We ran PBE+U on cubic K$_{2}$CoNiF$_{6}$ (Fm$\bar{3}$m) and found that its net spin moment is 0.10 μB/atom. We ran PBEsol on orthorhombic LiC (Immm) and found that its Voigt–Reuss–Hill shear modulus is 29.68 GPa and its modulus of elasticity (Hill average) is 72.77 GPa. When orthorhombic Sc$_{2}$PBr$_{2}$Cl (Pmmm) (biaxially strained by -2% in the (010) plane) is calculated with PBE, the maximum first-shell bond length around chlorine is 2.538 Å and the strain along the (010) plane normal is 0.558 %. We ran HSE06 on trigonal K$_{2}$Sn$_{2}$AsSb (P3m1) (+2% axial strain along [1$\bar{1}$00] at fixed cross-section) (remark: doubtful: the step to a band edge, which was taken from another method's bands, may not hold here) and found that its calculated band-gap energy is 0.35 eV. When AuCuSn2 (Imm2) is calculated with rev-vdW-DF2 (remark: doubtful: it includes the strain energy of another functional's geometry), the E$_{f}$ is 0.01 eV per atom. When tetragonal GeSb$_{2}$Se$_{4}$ (I$\bar{4}$m2) is calculated with PBE, the a is 5.732 Å, the lattice constant c is 11.34 Å, the theoretical density is 5.636 g cm⁻³ and the mean NN distance is 2.840 Å. We ran MACE-MPA-0 (machine-learned potential) on trigonal AuGaSe$_{2}$ (P3m1) and found that its bulk modulus is 45 GPa. When rhombohedral B$_{2}$NP (R$\bar{3}$m) is calculated with PBEsol, the E$_{f}$ is 0.84 eV per atom. When tetragonal Be$_{3}$B$_{2}$O$_{6}$ (P4$_{2}$/mnm) (uniaxially strained by -3% along [100]) is calculated with PBEsol, the calculated band-gap energy is 7.51 eV. When stannite-type Cu$_{2}$ZnGeSe$_{4}$ is calculated with PBE+D3(BJ), the calculated band-gap energy is 0.00 eV. In experiments on Cu2ZnGeSe4 (tetragonal), the band gap is 1.63 eV. When orthorhombic HfTaO$_{4}$ (Cmmm) is calculated with PBE, the calculated band-gap energy is 0.00 eV. We ran PBEsol on L12 LuPt$_{3}$ (Pm$\bar{3}$m) and found that its theoretical density is 19.54 g cm⁻³, its mean NN distance is 2.837 Å, its a is 4.012 Å and its mean distance between the lutetium site and the 12 closest atoms is 2.837 Å. In the lab, it shows a = 4.027 Å (diffraction). When TiO2 (P42/mnm) (on the lattice of SnO2) is calculated with PET-OMat-S (machine-learned potential), the bulk modulus is 78 GPa. Experimentally, unstrained TiO2 (P42/mnm) has a bulk modulus of 213 GPa (Hill average of measured elastic constants). When Sc6YN7 (R-3m) is calculated with PBE, the theoretical density is 4.539 g cm⁻³, the mean NN distance is 2.278 Å, the a is 3.232 Å, the lattice constant c is 55.41 Å and the mean distance between the yttrium site and the 6 closest atoms is 2.371 Å. We ran PBEsol on orthorhombic TaNb$_{3}$C$_{2}$N$_{2}$ (Pmm2) (biaxially strained by +1% in the (001) plane) and found that its density of states N(E) averaged over approximately E$_{F}$ ± 0.2 eV is 0.544 states/eV per atom, its total energy per atom referenced to zero strain is 4.745 meV per atom and its avg. in-plane stress (+ = tension) is 7.026 GPa. We ran GW (G₀W₀@PBE) on CaF2 (Fm-3m) (-0.5% biaxial strain in the (111) plane) and found that its calculated band-gap energy is 10.96 eV. Measurements on unstrained CaF2 (fluorite, Fm-3m) find a band gap of 12.2 eV (low temperature).